Simulation summary

We ran DFT-r2SCAN on Mn15Ni16Ag (Fm-3m) and found that its V/N is 12.5 Å³/atom.
We ran DFT-r2SCAN on BaAgO2 (P4/mmm) and found that its V/N is 16.8 Å³/atom.
When Sc3Zn2Al (Cmmm) is calculated with DFT-r2SCAN, the V/N is 18.8 Å³/atom.
When Fe6ZnInN2 (Fm-3m) is calculated with DFT-PBEsol, the V/N is 10.7 Å³/atom.
We ran DFT-r2SCAN on Sr16Al24O48TeSe3 (F-43m) and found that its V/N is 17.7 Å³/atom.
When FePd8 (I4/mmm) is calculated with DFT-r2SCAN, the V/N is 14.7 Å³/atom.
We ran DFT-r2SCAN on Mg3Ir4Sn (Pmmm) and found that its V/N is 15.2 Å³/atom.
We ran DFT-r2SCAN on CrNi6Sn (P4/mmm) and found that its V/N is 11.7 Å³/atom.
We ran DFT-r2SCAN on Sr6BiFe(BO3)6 (R-3) and found that its V/N is 12.5 Å³/atom.
We ran DFT-r2SCAN on Ba2BiInS5 (Cmc2_1) and found that its V/N is 27.8 Å³/atom. In experiments on it, the volume is 27.36 Å³/atom (293 K, diffraction).
We ran r²SCAN+rVV10 on CaSm16Zn7Sb32 (I-42m) and found that its V/N is 27.3 Å³/atom.
When VTe2 (C2/m) is calculated with r²SCAN+rVV10, the V/N is 25.9 Å³/atom. In experiments on VTe2 (C2/m), the volume is 24.47 Å³/atom (diffraction).
We ran r²SCAN+D4 on Li2TeI6 (R-3) and found that its V/N is 35.6 Å³/atom.
When PtSn7W8O32 (C2) is calculated with DFT-r2SCAN, the V/N is 13.7 Å³/atom.
We ran DFT-r2SCAN on BaRh6B4 (P6/mmm) and found that its V/N is 14.4 Å³/atom.
When Ca3La2Ag3CrF18 (P1) is calculated with DFT-r2SCAN, the V/N is 13.4 Å³/atom.
We ran DFT-HSE06 on Ga8O5(BO4)(BO3)3 (Cm) and found that its V/N is 11.3 Å³/atom.
When ZnV3O8 (Iba2) is calculated with DFT-r2SCAN, the V/N is 12.3 Å³/atom. Experimentally, ZnV3O8 (Iba2) has a volume of 12.44 Å³/atom (diffraction).
We ran DFT-r2SCAN on Zr4Zn2O (C2/m) and found that its V/N is 17.6 Å³/atom.
When Cu2B2Se3S (C2) is calculated with DFT-HSE06, the V/N is 16.2 Å³/atom.
We ran DFT-HSE06 on Cu2HgSiTeS3 (Cm) and found that its V/N is 21.6 Å³/atom.
We ran DFT-r2SCAN on α-vanadium(V) oxide and found that its V/N is 12.7 Å³/atom. In the lab, V2O5 (Pmmn) shows a volume of 12.65 Å³/atom (diffraction).
We ran DFT-r2SCAN on Ba3SnN (P4/mmm) and found that its V/N is 34.0 Å³/atom.
We ran r²SCAN+rVV10 on RuGa15Ge4Sb8Te4 (Cm) and found that its V/N is 27.1 Å³/atom.